Calculated properties

rhombohedral Gd₁₆O₂₁ (gadolinium oxide) (R3)
functional: r2SCAN
remark: the magnetic order is undecided
max. atomic moment: 6.88 Bohr magnetons
μ_0M_s: 0.52 T
min(E_non-FM) − EFM: -19.9 meV per magnetic atom

CeCoPN (P4/nmm)
functional: r2SCAN+rVV10
net spin moment: 0.00 μB per atom

orthorhombic VRu₂B (vanadium ruthenium boride) (Cmce)
functional: r2SCAN
calculated E_gap: 0.00 eV

monoclinic La₂MnTiO₆ (lanthanum manganese titanium oxide) (P2₁/c)
functional: r2SCAN+U
bulk modulus B: 159 GPa

monoclinic Ti₄NbWN₆ (titanium niobium tungsten nitride) (Cm)
functional: r2SCAN
net spin moment: 0.00 μB per atom

tetragonal CoGeS₃ (P4₂/mnm)
functional: r2SCAN
net spin moment: 0.00 μB per atom

tetragonal davemaoite (monocalcium silicate)
functional: r2SCAN
formation energy from the elements: -3.08 eV atom⁻¹
experiment: CaSiO3 (P-1): formation enthalpy = -1635 kJ/mol (298 K, Kubaschewski's thermochemical tables)

In2SiO3 (Pmma)
functional: r2SCAN
formation energy from the elements: -1.87 eV atom⁻¹

La2Fe3O7 (P21)
functional: r2SCAN
mass density: 5.49 g/cm3
energy relative to the most stable decomposition products: 84 meV per atom
crystal binding energy relative to isolated atoms: 5.96 eV atom⁻¹

orthorhombic Mg₄InPSe₄ (Pmc2₁)
functional: r2SCAN+rVV10
cell volume per atom: 26.0 Å³ per atom

tetragonal TiRuO₄ (titanium ruthenium oxide) (I4₁md)
functional: HSE06
average altermagnetic spin splitting (HSE06): 0.186 eV

NbMoSn2 (R-3m)
functional: r2SCAN
net spin moment: 0.00 μB per atom